Simulation summary

TiZrTaS6 (space group P3m1) by DFT-PBEsol (remark: doubtful: it includes the strain energy of another functional's geometry) → formation energy per atom -1.36 eV/atom
ordered Mo0.5W0.5V2 (space group F-43m) by HISS → near-Fermi-level density of states (DOS, window half-width ≈ 0.2 eV) 0.374 states/eV per atom, Hill-averaged shear modulus G_H 89.82 GPa, polycrystalline Young's modulus (Hill) 242.5 GPa, elastic constant C11 396.0 GPa, elastic constant C12 206.0 GPa, elastic constant C44 86.53 GPa
FeAlO4 (space group P2_1/c) by DFT-PBEsol (remark: not the ground state) → theoretical density 4.558 g/cm^3, average nearest-neighbor distance 1.823 Å, lattice parameter along the a axis 5.210 Å, lattice constant b 4.353 Å, lattice constant c 5.202 Å, lattice angle β of the conventional cell 114.9 deg
NbNi3 (space group Pmmn), -1% uniaxial strain parallel to [010] by DFT-PBEsol (remark: without LO-TO splitting) → highest Γ-point phonon frequency 275 1/cm
HfTiNbC3 (space group I4mm) by DFT-PBEsol → elastic constant C33 605.8 GPa, elastic constant C44 183.4 GPa, direction-averaged Drude plasma frequency 5.051 eV, in-plane Drude plasma frequency 4.931 eV, c-axis Drude plasma frequency 5.284 eV, directionally averaged resistivity–mean free path product 12.70 10⁻¹⁶ Ω m²
BaMgAl (space group I4/mmm), +2% uniaxial strain parallel to [110] by DFT (r2SCAN) → lowest zone-center optical phonon frequency (negative if imaginary) 67.20 1/cm
Sc4CS2 (space group Cmmm) by r²SCAN+SOC → near-Fermi-level density of states (DOS, window half-width ≈ 0.2 eV) 0.472 states/eV per atom
L10 VPt by SCAN → volume 13.6 Å³ per atom [measured: volume = 14.08 Å³/atom (diffraction)]